Computed values

ordered Ge0.9Si0.1 (space group I-4) by GGA-PBEsol -> calculated energy band gap 0.22 eV
BCuO2 (space group I-42d) by GGA-PBEsol -> calculated energy band gap 0.78 eV
Ag2GeHgS3Te (space group Cm), -1.5% (001) biaxial strain by GW (G0W0@r2SCAN) -> calculated energy band gap 0.79 eV
Ag2PdY3 (space group C2/m) by GGA-PBEsol -> calculated energy band gap 0.00 eV
MgSnZr2 (space group I4/mmm) by r2SCAN+SOC -> calculated energy band gap 0.00 eV
In2Sb2Se5Te (space group Pm) by rVV10 -> calculated energy band gap 0.30 eV
defect chalcopyrite CdGa2S4 (space group I-4) by HISS -> calculated energy band gap 3.88 eV; vs experimental value: band gap 3.44 eV
Ge2In2S5 (space group P-3m1) by HSE -> calculated energy band gap 0.00 eV
Mg2GeO4 (space group Cmc21) by MS1 -> calculated energy band gap 3.95 eV; vs experimental value: Mg2GeO4 (spinel, Fd-3m): optical gap 5.1 eV (film, spectroscopic ellipsometry)
MgPt2Al (space group P4/mmm), on the lattice of MgAu2Al by LDA -> calculated energy band gap 0.00 eV
ordered SnS0.5Te0.5 (space group Pmn21) by rVV10 -> calculated energy band gap 0.45 eV
M-type lutetium tantalate, -1.5% [001] uniaxial strain, lateral dimensions fixed by HSE -> calculated energy band gap 5.75 eV
β-silicon nitride, +1% uniaxial deformation along [0001] by HSE -> calculated energy band gap 5.56 eV; vs experimental value: unstrained Si3N4 (amorphous): band gap 5.0 eV (298 K)
CMn8N (space group Fm-3m) by HSE -> calculated energy band gap 0.00 eV
gallium(III) selenide (space group I41md), +1.2% (001) biaxial strain by DD-RSH-CAM -> calculated energy band gap 3.29 eV; vs experimental value: unstrained Ga2Se3 (phase not stated): band gap 1.9 eV
Cl4O4Sc3V (space group Fmm2) by HSE06+D3(BJ) -> calculated energy band gap 3.32 eV
BeBi2Cs4 (space group R-3m) by HLE16 -> calculated energy band gap 1.62 eV
Li2O (space group Fm-3m) by HSE -> calculated energy band gap 6.67 eV; vs experimental value: band gap 8.0 eV (single crystal)
NaRbTe (space group P4/nmm) by RS-DDH -> calculated energy band gap 3.29 eV
ordered Mg0.5Cd0.5Se (space group P-4m2), -0.75% (100) biaxial strain by GGA-PBEsol -> calculated energy band gap 1.31 eV
spinel MgO4V2 (space group Fd-3m) by r2SCAN-L (remark: not the ground state) -> calculated energy band gap 0.00 eV
MgS2TeZn2 (space group Imm2) by RS-DDH+SOC -> calculated energy band gap 2.29 eV
Mg5S2Te3 (space group I-4m2) by HISS -> calculated energy band gap 3.55 eV
CuAu-ordered InGaP2 (space group P-4m2) by r²SCAN -> calculated energy band gap 1.36 eV; vs experimental value: Ga0.5In0.5P (alloy, F-43m): band gap 1.92 eV (298 K, totally disordered alloy, near 1:1 Ga:In)